Computed values

Task: estimate the MACE-MPA-0 (machine-learned potential) result for Ti$_3$HfGe$_2$Si$_6$ (space group P2, No. 3) ((001) in-plane biaxial strain of +1.5%).
Answer: strain energy 6.074 meV atom⁻¹ and average in-plane normal stress (+ tensile, − compressive) 4.140 GPa

Task: estimate the PBEsol result for GeSi$_3$ (space group C2, No. 5) ((001) in-plane biaxial strain of -3%).
Answer: volume 21.1 Å³/atom

Q: What does AM05 give for TiMoCo2 (space group Cmmm)?
A: The formation energy is -0.13 eV/atom.

Task: estimate the r2SCAN result for Co$_9$NbTa$_2$ (space group P$\bar{3}$m1, No. 164).
Answer: electronic density of states near the Fermi level (within about 0.4 eV) 0.837 states/eV per atom

Q: What does GW (G₀W₀@PBEsol) give for Ge$_5$Si$_3$ (space group P3m1, No. 156)?
A: The calculated band-gap energy is 0.60 eV.

Q: What does PBE give for Ag2Co2AlGaO6 (space group Pmm2) (+2.4% biaxial strain in the (001) plane) (remark: not the ground state)?
A: The electronic density of states near the Fermi level (within about 0.4 eV) is 0.442 states/eV per atom, the spin polarisation near the Fermi level is -89.30 %, the largest single-site spin moment (m$_{max}$) is 2.398 Bohr magnetons, the strain energy is 7.013 meV atom⁻¹ and the average in-plane normal stress (+ tensile, − compressive) is 3.499 GPa.

Q: What does PBEsol give for wurtzite GaN (space group P6$_3$mc, No. 186)?
A: The elastic modulus C$_{33}$ is 381.8 GPa, the elastic modulus C$_{44}$ is 91.07 GPa, the Poisson's ratio (Voigt–Reuss–Hill average) is 0.266, the Vickers hardness predicted by an empirical model is 16.14 GPa, the longitudinal sound velocity v$_l$ (polycrystalline) is 7.405 km s⁻¹ and the transverse elastic wave velocity in the polycrystal is 4.182 km s⁻¹.
Experimentally, it has a C33 of 398 GPa (wurtzite), a C44 of 105 GPa (wurtzite), a Poisson's ratio of 0.23 (biaxial strain, survey of literature data, x-ray lattice strain), a Vickers hardness of 12 GPa, a longitudinal speed of sound of 8 km/s (wurtzite) and a transverse speed of sound of 4.44 km/s (from the single-crystal elastic constants).

Task: estimate the PBE result for Al$_2$ZnCGe (space group P3m1, No. 156).
Answer: theoretical density 4.004 g/cm³